Simulation summary

half-Heusler IrTaGe by PBEsol on HSE06 bands with spin–orbit coupling → electron mobility at 300 K (mean over directions) 528.3 cm²/(V s), electron mobility at 300 K (in the strained plane, on average) 528.3 cm²/(V s), electron mobility at 300 K (normal to the strained plane) 528.3 cm²/(V s), hole mobility at 300 K (mean over directions) 108.4 cm²/(V s), hole mobility at 300 K (in the strained plane, on average) 108.4 cm²/(V s), hole mobility at 300 K (normal to the strained plane) 108.4 cm²/(V s)
MgZnS2 in P3m1, -1.2% biaxial strain in the (0001) plane by PBEsol on HSE06 bands with spin–orbit coupling → electron mobility at 300 K (mean over directions) 302.4 cm²/(V s), electron mobility at 300 K (in the strained plane, on average) 312.7 cm²/(V s), electron mobility at 300 K (normal to the strained plane) 281.9 cm²/(V s), hole mobility at 300 K (mean over directions) 21.05 cm²/(V s), hole mobility at 300 K (in the strained plane, on average) 26.35 cm²/(V s), hole mobility at 300 K (normal to the strained plane) 10.46 cm²/(V s)
ZrMgN$_{2}$ in I4$_{1}$/amd, no. 141, -3% (001) biaxial strain by PBEsol on HSE06 bands with spin–orbit coupling → electron mobility at 300 K (mean over directions) 386.3 cm²/(V s), electron mobility at 300 K (in the strained plane, on average) 529.3 cm²/(V s), electron mobility at 300 K (normal to the strained plane) 100.1 cm²/(V s), hole mobility at 300 K (mean over directions) 133.0 cm²/(V s), hole mobility at 300 K (in the strained plane, on average) 177.1 cm²/(V s), hole mobility at 300 K (normal to the strained plane) 44.74 cm²/(V s)
CaLi$_{2}$Se$_{2}$ in P$\bar{3}$m1, no. 164 by PBEsol on HSE06 bands with spin–orbit coupling → electron mobility at 300 K (mean over directions) 27.29 cm²/(V s), electron mobility at 300 K (in the basal plane) 34.09 cm²/(V s), electron mobility at 300 K (along c) 13.69 cm²/(V s), hole mobility at 300 K (mean over directions) 29.92 cm²/(V s), hole mobility at 300 K (in the basal plane) 32.15 cm²/(V s), hole mobility at 300 K (along c) 25.47 cm²/(V s)
zinc-blende SiGe in F-43m, at 6 GPa by PBEsol on HSE06 bands with spin–orbit coupling → electron mobility at 300 K (mean over directions) 1008 cm²/(V s), hole mobility at 300 K (mean over directions) 1520 cm²/(V s)
chalcopyrite BeGeN$_{2}$, +2.4% (001) biaxial strain by PBEsol on HSE06 bands with spin–orbit coupling → electron mobility at 300 K (mean over directions) 683.1 cm²/(V s), electron mobility at 300 K (in the strained plane, on average) 829.9 cm²/(V s), electron mobility at 300 K (normal to the strained plane) 389.5 cm²/(V s), hole mobility at 300 K (mean over directions) 153.5 cm²/(V s), hole mobility at 300 K (in the strained plane, on average) 134.0 cm²/(V s), hole mobility at 300 K (normal to the strained plane) 192.5 cm²/(V s)
rock-salt CaTe, +4.5% (110) biaxial strain by PBEsol on HSE06 bands with spin–orbit coupling → electron mobility at 300 K (mean over directions) 60.45 cm²/(V s), electron mobility at 300 K (in the strained plane, on average) 57.36 cm²/(V s), electron mobility at 300 K (normal to the strained plane) 66.62 cm²/(V s), hole mobility at 300 K (mean over directions) 66.16 cm²/(V s), hole mobility at 300 K (in the strained plane, on average) 49.04 cm²/(V s), hole mobility at 300 K (normal to the strained plane) 100.4 cm²/(V s)
AlN, -1.6% (11$\bar{2}$0) biaxial strain by PBEsol on HSE06 bands with spin–orbit coupling → electron mobility at 300 K (mean over directions) 696.6 cm²/(V s), electron mobility at 300 K (in the strained plane, on average) 621.7 cm²/(V s), electron mobility at 300 K (normal to the strained plane) 846.2 cm²/(V s), hole mobility at 300 K (mean over directions) 72.94 cm²/(V s), hole mobility at 300 K (in the strained plane, on average) 91.22 cm²/(V s), hole mobility at 300 K (normal to the strained plane) 36.38 cm²/(V s); vs observed: unstrained AlN (P63mc): electron mobility 426 cm²/(V s); unstrained AlN (wurtzite, P63mc): hole mobility 14 cm²/(V s) (300 K, intrinsic)
B$_{3}$N$_{2}$P in I$\bar{4}$m2, no. 119, ε_[110] = -2.4%, uniaxial by PBEsol on HSE06 bands with spin–orbit coupling → electron mobility at 300 K (mean over directions) 557.7 cm²/(V s), electron mobility at 300 K (along the stress) 219.7 cm²/(V s), electron mobility at 300 K (across the stress, on average) 726.7 cm²/(V s), hole mobility at 300 K (mean over directions) 227.3 cm²/(V s), hole mobility at 300 K (across the stress, on average) 225.3 cm²/(V s)
BeZnS2 in P-4m2 by PBEsol on HSE06 bands with spin–orbit coupling (remark: doubtful) → electron mobility at 300 K (mean over directions) 137.3 cm²/(V s), electron mobility at 300 K (in the basal plane) 111.8 cm²/(V s), electron mobility at 300 K (along c) 188.2 cm²/(V s), hole mobility at 300 K (mean over directions) 78.51 cm²/(V s), hole mobility at 300 K (in the basal plane) 78.12 cm²/(V s), hole mobility at 300 K (along c) 79.29 cm²/(V s)
P in Amm2, no. 38 by PBEsol on HSE06 bands with spin–orbit coupling → electron mobility at 300 K (mean over directions) 165.9 cm²/(V s), electron mobility at 300 K (in the strained plane, on average) 172.4 cm²/(V s), electron mobility at 300 K (normal to the strained plane) 153.0 cm²/(V s), hole mobility at 300 K (mean over directions) 87.44 cm²/(V s), hole mobility at 300 K (in the strained plane, on average) 79.37 cm²/(V s), hole mobility at 300 K (normal to the strained plane) 103.6 cm²/(V s); vs observed: P (Cmce): electron mobility 220 cm²/(V s) (polycrystal, 295 K, Hall mobility, Hall effect); P (black, Cmce): hole mobility 400 cm²/(V s) (polycrystal, 300 K, Hall mobility)
HfPbO$_{3}$ in R3m, no. 160 by PBEsol on HSE06 bands with spin–orbit coupling → electron mobility at 300 K (mean over directions) 72.60 cm²/(V s), electron mobility at 300 K (in the basal plane) 72.00 cm²/(V s), electron mobility at 300 K (along c) 73.82 cm²/(V s)
Ca$_{3}$STe$_{2}$ in P$\bar{3}$m1, no. 164 by PBEsol on HSE06 bands with spin–orbit coupling → electron mobility at 300 K (mean over directions) 76.01 cm²/(V s), electron mobility at 300 K (in the basal plane) 77.13 cm²/(V s), electron mobility at 300 K (along c) 73.77 cm²/(V s), hole mobility at 300 K (mean over directions) 65.68 cm²/(V s), hole mobility at 300 K (in the basal plane) 83.05 cm²/(V s), hole mobility at 300 K (along c) 30.95 cm²/(V s)
SnNaAs in P6$_{3}$mc, no. 186 by PBEsol on HSE06 bands with spin–orbit coupling → electron mobility at 300 K (mean over directions) 249.1 cm²/(V s), electron mobility at 300 K (along c) 169.8 cm²/(V s), hole mobility at 300 K (mean over directions) 86.18 cm²/(V s), hole mobility at 300 K (in the basal plane) 19.04 cm²/(V s), hole mobility at 300 K (along c) 220.4 cm²/(V s)
gamma-P$_{3}$N$_{5}$ in Imm2, no. 44, ε_[100] = -1%, uniaxial by PBEsol on HSE06 bands with spin–orbit coupling (remark: doubtful) → electron mobility at 300 K (mean over directions) 42.96 cm²/(V s), electron mobility at 300 K (along the stress) 56.21 cm²/(V s), electron mobility at 300 K (across the stress, on average) 36.34 cm²/(V s), hole mobility at 300 K (mean over directions) 34.23 cm²/(V s), hole mobility at 300 K (across the stress, on average) 43.59 cm²/(V s)
IrTaSi in F$\bar{4}$3m, no. 216, ε_[111] = -4.5%, uniaxial by PBEsol on HSE06 bands with spin–orbit coupling → electron mobility at 300 K (mean over directions) 651.0 cm²/(V s), electron mobility at 300 K (along the stress) 634.5 cm²/(V s), electron mobility at 300 K (across the stress, on average) 659.3 cm²/(V s), hole mobility at 300 K (mean over directions) 126.6 cm²/(V s), hole mobility at 300 K (along the stress) 127.8 cm²/(V s), hole mobility at 300 K (across the stress, on average) 126.0 cm²/(V s)